Simulation summary

Calculations on NbW2Mo (Imm2) with DFT (PBE) yield a unit cell dimension a of 3.200 Å, a unit cell dimension b of 4.539 Å, a lattice constant c of 9.047 Å, a ρ of 14.06 g/cm3, a mean nearest-neighbour distance of 2.759 Å and a d_min(W–first shell) of 2.751 Å. Calculations on Si3C5 (P-43m) with DFT (PBE) yield a unit cell dimension a of 4.202 Å, a ρ of 3.230 g/cm3 and a mean nearest-neighbour distance of 1.746 Å. With DFT (PBEsol), we obtain for the indium gallium phosphide In5GaP6 (P3m1) ([0001] axis strained uniaxially by -0.75%) a unit cell dimension a of 4.114 Å, a lattice constant c of 19.98 Å, a ρ of 4.703 g/cm3, a mean nearest-neighbour distance of 2.492 Å, a d_min(Ga–first shell) of 2.347 Å and a largest Ga–ligand distance in the first coordination shell of 2.468 Å. Calculations on LaB2O4Cl (P-1) (at 8 GPa) with DFT (PBEsol) yield a unit cell dimension a of 4.156 Å, a unit cell dimension b of 6.461 Å, a lattice constant c of 7.663 Å, a ρ of 4.456 g/cm3, a mean nearest-neighbour distance of 1.637 Å and a d_min(La–first shell) of 2.358 Å. In experiments on LaB2O4Cl (P-1), a = 4.235, b = 6.622, c = 8.193 Å (diffraction, on the paper's own axes). Calculations on monoclinic B3Ni4 (ε_biax = -1% in the (100) plane) with DFT (PBE) yield a unit cell dimension a of 6.429 Å, a unit cell dimension b of 4.847 Å, a lattice constant c of 7.769 Å, a ρ of 7.507 g/cm3, a mean nearest-neighbour distance of 1.976 Å and a d_min(B–first shell) of 1.869 Å. Measurements on B3Ni4 (C2/c) find a = 6.428, b = 4.88, c = 7.819 Å (crystal structure refinement, on the paper's own axes). Measurements on unstrained B3Ni4 (monoclinic, C2/c) find a density of 7.43 g/cm³ (theoretical density). With rev-vdW-DF2, we obtain for ordered SnS0.5Se0.25Te0.25 (Pm) (ε_biax = -0.5% in the (001) plane) a unit cell dimension a of 4.545 Å, a unit cell dimension b of 4.147 Å, a lattice constant c of 23.27 Å, a ρ of 5.646 g/cm3, a mean nearest-neighbour distance of 2.728 Å and a d_min(Se–first shell) of 2.762 Å. With DFT (PBEsol), we obtain for ordered Hf0.5Zr0.5O2 (Cmmm) (under an applied pressure of 8 GPa) a unit cell dimension a of 6.735 Å, a unit cell dimension b of 6.747 Å, a lattice constant c of 3.199 Å, a ρ of 7.625 g/cm3, a mean nearest-neighbour distance of 2.055 Å and a d_min(O–first shell) of 2.044 Å. With PBE+D3(BJ), we obtain for ordered Sb2S1.5Te1.5 (C2/m) (ε_biax = -0.75% in the (100) plane) a unit cell dimension a of 20.28 Å, a unit cell dimension b of 4.041 Å, a lattice constant c of 6.854 Å, a ρ of 5.728 g/cm3, a mean nearest-neighbour distance of 2.763 Å and a d_min(Sb–first shell) of 2.593 Å. With DFT (PBEsol), we obtain for GeMgNP (P3m1) ([11-20] axis strained uniaxially by +2%) a unit cell dimension a of 3.560 Å, a lattice constant c of 6.086 Å, a ρ of 3.484 g/cm3, a mean nearest-neighbour distance of 2.020 Å, a d_min(P–first shell) of 2.333 Å and a largest P–ligand distance in the first coordination shell of 2.348 Å. With r2SCAN+D3(BJ), we obtain for ordered Hf0.5Zr0.25Ti0.25S0.5Se1.5 (Cm) (ε_biax = +0.75% in the (100) plane) a unit cell dimension a of 25.11 Å, a unit cell dimension b of 3.704 Å, a lattice constant c of 6.412 Å, a ρ of 5.953 g/cm3, a mean nearest-neighbour distance of 2.588 Å and a d_min(Hf–first shell) of 2.540 Å. With DFT (PBE), we obtain for ordered Ga1.5Al0.5O3 (Cm) ([001] axis strained uniaxially by -0.75%) a unit cell dimension a of 12.36 Å, a unit cell dimension b of 3.039 Å, a lattice constant c of 5.795 Å, a ρ of 5.219 g/cm3, a mean nearest-neighbour distance of 1.877 Å and a d_min(O–first shell) of 1.851 Å. Calculations on Cd3HgS2Se2 (Pmm2) with DFT (PBE) yield a unit cell dimension a of 4.304 Å, a unit cell dimension b of 8.604 Å, a lattice constant c of 6.079 Å, a ρ of 5.605 g/cm3 and a mean nearest-neighbour distance of 2.611 Å. Calculations on the cesium copper manganese fluoride Cs4CuMnF8 (I4/mcm) with PBE+U yield a unit cell dimension a of 6.317 Å and a lattice constant c of 29.05 Å. With DFT (PBE), we obtain for TiMoN2 (P-6m2) (+1.2% uniaxial strain along [1-100]) a unit cell dimension a of 2.917 Å, a lattice constant c of 5.395 Å, a ρ of 7.235 g/cm3, a mean nearest-neighbour distance of 2.144 Å, a d_min(N–first shell) of 2.140 Å and a largest N–ligand distance in the first coordination shell of 2.163 Å. Calculations on EuLaO8P2 (I-4m2) (ε_biax = -1% in the (110) plane) with DFT (PBEsol) yield a unit cell dimension a of 7.138 Å, a lattice constant c of 6.153 Å, a ρ of 5.095 g/cm3, a mean nearest-neighbour distance of 1.694 Å, a d_min(O–first shell) of 1.548 Å and a largest O–ligand distance in the first coordination shell of 1.552 Å. With DFT (PBEsol), we obtain for ordered W0.5Mo0.5O3 (P4mm) a unit cell dimension a of 5.284 Å, a lattice constant c of 3.987 Å, a ρ of 5.606 g/cm3, a mean nearest-neighbour distance of 1.805 Å and a largest Mo–ligand distance in the first coordination shell of 1.888 Å. With DFT (PBE), we obtain for KIr4O8 (I4/m) (-1% biaxial strain in the (001) plane) a unit cell dimension a of 9.981 Å, a lattice constant c of 3.226 Å, a ρ of 9.673 g/cm3, a mean nearest-neighbour distance of 2.069 Å, a d_min(Ir–first shell) of 1.963 Å and a largest Ir–ligand distance in the first coordination shell of 2.081 Å. Experimentally, unstrained KIr4O8 (I4/m) has a = 10.049, c = 3.15 Å (110 K, diffraction). Calculations on ordered Sn0.3Ge0.1Si0.6 (R3m) with DFT (PBEsol) yield a unit cell dimension a of 4.088 Å, a lattice constant c of 50.37 Å, a ρ of 4.080 g/cm3 and a mean nearest-neighbour distance of 2.447 Å. Calculations on GeNa2O3 (Cmc21) (ε_biax = +0.75% in the (001) plane) with DFT (PBEsol) yield a unit cell dimension a of 10.97 Å, a unit cell dimension b of 6.315 Å, a lattice constant c of 4.886 Å, a ρ of 3.268 g/cm3, a mean nearest-neighbour distance of 1.943 Å and a d_min(O–first shell) of 1.732 Å. As measured, GeNa2O3 (Cmc21) has a = 10.845, b = 6.224, c = 4.918 Å (diffraction, on the paper's own axes). As measured, unstrained GeNa2O3 (orthorhombic, Cmc21) has a density of 3.31 g/cm³. Calculations on C2SiTi (R3m) (ε_biax = -0.75% in the (0001) plane) with DFT (PBEsol) yield a unit cell dimension a of 3.146 Å, a lattice constant c of 16.06 Å, a ρ of 3.619 g/cm3, a mean nearest-neighbour distance of 1.923 Å, a d_min(Si–first shell) of 1.901 Å and a largest Si–ligand distance in the first coordination shell of 1.907 Å. With DFT (PBEsol), we obtain for the silver copper sulfide AgCuS (Cmcm) a unit cell dimension a of 3.916 Å, a unit cell dimension b of 6.753 Å, a lattice constant c of 8.056 Å, a ρ of 6.343 g/cm3 and a mean nearest-neighbour distance of 2.304 Å. As measured, AgCuS (Cmcm) has a = 4.06, b = 6.66, c = 7.99 Å (diffraction, on the paper's own axes) and a density of 6.26 g/cm³ (stromeyerite, from X-ray cell). Calculations on PbCdSeTe (R3m) (at 8 GPa) with DFT (PBE) yield a unit cell dimension a of 4.195 Å, a lattice constant c of 20.32 Å, a ρ of 8.463 g/cm3, a mean nearest-neighbour distance of 2.883 Å, a d_min(Te–first shell) of 2.941 Å and a largest Te–ligand distance in the first coordination shell of 3.109 Å. Calculations on MgSeSnTe (P4/mmm) ([110] axis strained uniaxially by -0.75%) with DFT (PBE) yield a unit cell dimension a of 4.214 Å, a lattice constant c of 6.112 Å, a ρ of 5.350 g/cm3, a mean nearest-neighbour distance of 2.966 Å, a d_min(Mg–first shell) of 2.966 Å and a largest Mg–ligand distance in the first coordination shell of 3.056 Å. Calculations on In2ClI (Amm2) with rev-vdW-DF2 yield a unit cell dimension a of 4.687 Å, a unit cell dimension b of 4.675 Å, a lattice constant c of 12.30 Å, a ρ of 4.831 g/cm3 and a mean nearest-neighbour distance of 3.017 Å. Calculations on CN2Ta3 (C2/m) ([100] axis strained uniaxially by -1%) with r2SCAN meta-GGA yield a unit cell dimension a of 9.981 Å, a unit cell dimension b of 4.383 Å, a lattice constant c of 6.318 Å, a ρ of 14.87 g/cm3, a mean nearest-neighbour distance of 2.174 Å and a d_min(Ta–first shell) of 2.150 Å. Calculations on ordered Ta0.25Nb0.75Bi (Pmm2) (under an applied pressure of 3 GPa) with DFT (PBE) yield a unit cell dimension a of 3.818 Å, a unit cell dimension b of 3.828 Å, a lattice constant c of 12.37 Å, a ρ of 11.90 g/cm3, a mean nearest-neighbour distance of 2.862 Å and a d_min(Ta–first shell) of 2.863 Å. With DFT (PBEsol), we obtain for a free-standing 2D crystal of GeSb2SeTe3 a unit cell dimension a of 4.137 Å, a unit cell dimension b of 7.166 Å, a mean nearest-neighbour distance of 2.884 Å, a vertical height h between the lowest and highest atoms of 10.83 Å, a d_min(Sb–first shell) of 2.759 Å and a largest Sb–ligand distance in the first coordination shell of 3.120 Å. With r2SCAN meta-GGA, we obtain for SrPb3 (Pm-3m) (+1% biaxial strain in the (111) plane) a unit cell dimension a of 5.033 Å, a ρ of 9.242 g/cm3, a mean nearest-neighbour distance of 3.539 Å, a d_min(Pb–first shell) of 3.539 Å, a largest Pb–ligand distance in the first coordination shell of 3.578 Å and a strain perpendicular to the (111) plane of -0.649 %. Calculations on As4Ba8H2O (I4/mmm) ([001] axis strained uniaxially by -0.5%) with DFT (PBEsol) yield a unit cell dimension a of 5.016 Å, a lattice constant c of 35.33 Å, a ρ of 5.292 g/cm3, a mean nearest-neighbour distance of 2.792 Å, a d_min(Ba–first shell) of 2.508 Å and a largest Ba–ligand distance in the first coordination shell of 3.947 Å. Calculations on KF (Fm-3m) with r2SCAN meta-GGA yield a unit cell dimension a of 5.317 Å, a ρ of 2.567 g/cm3, a mean nearest-neighbour distance of 2.658 Å, a d_min(F–first shell) of 2.658 Å and a largest F–ligand distance in the first coordination shell of 2.658 Å. In the lab, it shows a = 5.34 Å (rock-salt, powder X-ray diffraction) and a density of 2.48 g/cm³ (cubic, 298 K). Calculations on ordered Ge0.375Si0.625 (R3m) with DFT (PBE) yield a unit cell dimension a of 3.937 Å, a lattice constant c of 38.55 Å, a ρ of 3.449 g/cm3 and a mean nearest-neighbour distance of 2.387 Å. With DFT (PBEsol), we obtain for ordered CuScS1.5Se0.5 (C2) (under an applied pressure of 1 GPa) a unit cell dimension a of 12.45 Å, a unit cell dimension b of 5.490 Å, a lattice constant c of 5.313 Å, a ρ of 3.923 g/cm3, a mean nearest-neighbour distance of 2.328 Å and a d_min(Sc–first shell) of 2.428 Å.